{"formula": "In2RuFeO6", "sg": "R3", "case": "on the lattice of Bi2RuFeO6", "xc": "r2SCAN meta-GGA", "remark": "doubtful", "largest on-site spin moment [Bohr magnetons]": 3.834}
{"formula": "InCrO3", "sg": "R3c", "case": "-1% biaxial strain in the (11-20) plane", "xc": "DFT-LDA", "largest on-site spin moment [Bohr magnetons]": 3.005, "experiment": "InCrO3 (Pnma): ordered moment 2.5 μB (for Cr, at 1.5 K, by neutron diffraction, on a polycrystal)"}
{"formula": "NaFeSn2O6", "sg": "C2/c", "xc": "optB88-vdW", "remark": "not the ground state", "largest on-site spin moment [Bohr magnetons]": 4.023}
{"formula": "BaNi2Ga9", "sg": "P6/mmm", "xc": "DFT (PBE)", "largest on-site spin moment [Bohr magnetons]": 0.000}
{"formula": "rutile FeF2", "sg": "P42/mnm", "xc": "DFT (PBE)", "largest on-site spin moment [Bohr magnetons]": 3.589, "experiment": "ordered moment 4 μB (for Fe, 23 K)"}
{"formula": "CsCrF5", "sg": "Pmc21", "xc": "r2SCAN meta-GGA", "largest on-site spin moment [Bohr magnetons]": 1.960}
{"formula": "Cr4OS3I4", "sg": "Pmm2", "xc": "rev-vdW-DF2", "largest on-site spin moment [Bohr magnetons]": 3.000}
{"formula": "KPdNiF5", "sg": "Imma", "xc": "r2SCAN meta-GGA", "largest on-site spin moment [Bohr magnetons]": 1.740}
{"formula": "Li4NiF7", "sg": "Pmn21", "xc": "r2SCAN meta-GGA", "largest on-site spin moment [Bohr magnetons]": 1.020}
{"formula": "NaVO2", "sg": "R-3m", "case": "+3% biaxial strain in the (001) plane", "xc": "PBE+U", "remark": "not the ground state", "largest on-site spin moment [Bohr magnetons]": 1.745, "experiment": "unstrained NaVO2 (C2/m): ordered moment 0.98 μB (powder, for V)"}
{"formula": "CrSe2", "case": "2D slab", "xc": "HSEsol", "largest on-site spin moment [Bohr magnetons]": 3.001}
{"formula": "CrPS4", "sg": "C2/m", "case": "-0.75% biaxial strain in the (001) plane", "xc": "RPBE", "largest on-site spin moment [Bohr magnetons]": 2.650, "experiment": "unstrained CrPS4 (C2/m): ordered moment 2.8 μB (for Cr, 3 K, neutron powder diffraction)"}
{"formula": "antiferrodistortive EuTiO3", "case": "+1.2% biaxial strain in the (001) plane", "xc": "DFT-LDA", "largest on-site spin moment [Bohr magnetons]": 6.467, "strain energy [meV/atom]": 3.495, "⟨σ_∥⟩ (tension positive) [GPa]": 4.051}
{"formula": "MnP3O9", "sg": "Cc", "xc": "PBE+U", "largest on-site spin moment [Bohr magnetons]": 3.870}
{"formula": "LiCrPBr", "sg": "P3m1", "case": "+4.5% biaxial strain in the (0001) plane, other dimensions held", "xc": "HSE06 hybrid DFT", "largest on-site spin moment [Bohr magnetons]": 3.343}
{"formula": "Mn2BiBr", "sg": "P3m1", "xc": "r2SCAN meta-GGA", "largest on-site spin moment [Bohr magnetons]": 4.267}
{"formula": "MnO2", "sg": "Pnnm", "xc": "PBE+D3(BJ)", "remark": "not the ground state", "largest on-site spin moment [Bohr magnetons]": 2.728, "energy difference ΔE with respect to the Pnma phase [meV/atom]": -1.99, "experiment": "MnO2 (P42/mnm): ordered moment 2.34 μB (for Mn)"}
{"formula": "NiHgF3", "sg": "Pm-3m", "case": "spins alternating (001) planes", "xc": "DFT (PBEsol)", "largest on-site spin moment [Bohr magnetons]": 1.606, "energy with respect to the ferromagnetically initialized state [meV per Ni atom]": -86.81}
{"formula": "Gd5Cu2Hg", "sg": "I4/mcm", "xc": "PBE+U", "largest on-site spin moment [Bohr magnetons]": 7.120}
{"formula": "cubic RbNiF3", "xc": "DFT (PBE)", "largest on-site spin moment [Bohr magnetons]": 1.583}
{"formula": "Ba3V2P4O18", "sg": "P-1", "xc": "r2SCAN meta-GGA", "largest on-site spin moment [Bohr magnetons]": 0.000}
{"formula": "BaLa2Ni2O7", "sg": "I4/mmm", "xc": "PBE+U", "largest on-site spin moment [Bohr magnetons]": 1.480}
{"formula": "Gd3Ru2IrGa8", "sg": "Immm", "xc": "PBE+U", "largest on-site spin moment [Bohr magnetons]": 6.940}
{"formula": "LaPrCl6", "sg": "P-6", "case": "+2.4% biaxial strain in the (0001) plane", "xc": "DFT (PBEsol)", "largest on-site spin moment [Bohr magnetons]": 1.915, "strain energy [meV/atom]": 3.308, "⟨σ_∥⟩ (tension positive) [GPa]": 0.938}
{"formula": "V4AgO10", "sg": "Cm", "xc": "PBE+U", "largest on-site spin moment [Bohr magnetons]": 1.020}
{"formula": "Sr4Mn2O7", "sg": "Cmce", "xc": "PBE+U", "largest on-site spin moment [Bohr magnetons]": 3.790}
{"formula": "PbMn3SnO9", "sg": "Cc", "xc": "PBE+U", "largest on-site spin moment [Bohr magnetons]": 3.830}
{"formula": "Ba3Mn2O8", "sg": "R-3m", "xc": "PBEsol+U", "largest on-site spin moment [Bohr magnetons]": 1.872}
{"formula": "Nd2PtO4", "sg": "Fmmm", "xc": "r2SCAN meta-GGA", "remark": "doubtful: differences from other cells or methods may come from unequal k-meshes, smearings or other settings", "largest on-site spin moment [Bohr magnetons]": 2.884}
{"formula": "CuCo5O8", "sg": "F-43m", "xc": "DFT (PBE)", "largest on-site spin moment [Bohr magnetons]": 2.378}
{"formula": "cubic LaCoO3", "xc": "HSE06 hybrid DFT", "remark": "doubtful", "largest on-site spin moment [Bohr magnetons]": 0.007}
{"formula": "Co2TiWO8", "sg": "Amm2", "xc": "r2SCAN+rVV10", "remark": "not the ground state", "largest on-site spin moment [Bohr magnetons]": 2.818}